First-principles data

* Cu3Si (space group P63/mmc): DFT-PBEsol volume 11.5 Å³/atom
* Cu₂Se (copper selenide) (space group #224): optB88-vdW volume 23.9 Å³/atom; vs experiment: Cu2Se (F-43m): volume 16.60 Å³/atom (diffraction)
* AuAlSeS (space group Pma2): vdW-DF3-opt1 volume 23.3 Å³/atom
* GaAl2BSb4 (space group Pm): DFT-HSE06 volume 26.1 Å³/atom
* NaLaRuH6 (space group F-43m): PET-OMAD-S (machine-learned potential) volume 10.6 Å³/atom
* Sr₂Sn₃O₈ (strontium tin oxide) (space group #12): MACE-MPA-0 (machine-learned potential) volume 15.4 Å³/atom
* Sr-Pd-Sn compound SrPd₂Sn₂ (space group #139): r²SCAN+SOC volume 23.9 Å³/atom
* Al₃InAsSb₃ (space group #8): PET-OMat-S (machine-learned potential) volume 29.8 Å³/atom
* N₃SO₂F (space group #9), at 0.5 gigapascals: HSE06+D3(BJ) volume 13.9 Å³/atom
* CuSn₂GaO₄ (copper tin gallium oxide) (space group #12): HSE12s volume 14.2 Å³/atom
* CuAu₂AsS₄ (space group #121): DFT-r2SCAN volume 20.7 Å³/atom
* Ba-Pd-Al compound BaPd₂Al (space group #194): SCAN volume 23.5 Å³/atom
* MgCdHg2Te4 (space group P-42m): HISS volume 34.4 Å³/atom
* Ag₂CdSiSe₄ (space group #121), uniaxial [001] strain of +1%: DFT-PBEsol volume 25.0 Å³/atom
* In₄Al₃P₂Sb₅ (space group #160): DFT-r2SCAN volume 29.9 Å³/atom
* CaRh₂C₂ (calcium rhodium carbide) (space group #70): MACE-MPA-0 (machine-learned potential) volume 13.7 Å³/atom
* CaAl2Si2-type BaCd₂As₂, at 0.5 gigapascals: PET-OMat-S (machine-learned potential) volume 28.1 Å³/atom
* ordered AlP₀.₅As₀.₅ (space group #156): GFN1-xTB (tight binding) volume 21.4 Å³/atom
* Ta-Ru-Cd compound Ta₃RuCd₂ (space group #123): DFT-PBEsol volume 17.5 Å³/atom
* ordered PtSe₁.₂Te₀.₈ (space group #156), uniaxial [11-20] strain of +1.5%: rVV10 volume 23.5 Å³/atom
* WSTe (space group R3m): r²SCAN+D3(BJ) volume 21.6 Å³/atom
* Re-Pt compound RePt₅ (space group #65): DFT-PBEsol volume 14.9 Å³/atom
* ordered Ga₀.₅Al₀.₅N (space group #156): PET-OMat-S (machine-learned potential) volume 11.2 Å³/atom
* VCr₃B₈ (vanadium chromium boride) (space group #191): DFT-r2SCAN volume 7.8 Å³/atom